Simulation summary

Within PBE+D3(BJ), rhombohedral bismuth selenide is found to have a volume per atom of 28.2 Å^3/atom. When it is measured, the volume is 28.38 Å³/atom (diffraction).
YHf₂Zr (P-6m2, no. 187) was studied in PET-MAD-S 1.6 (machine-learned potential), where its formation energy per atom equals 0.08 eV/atom.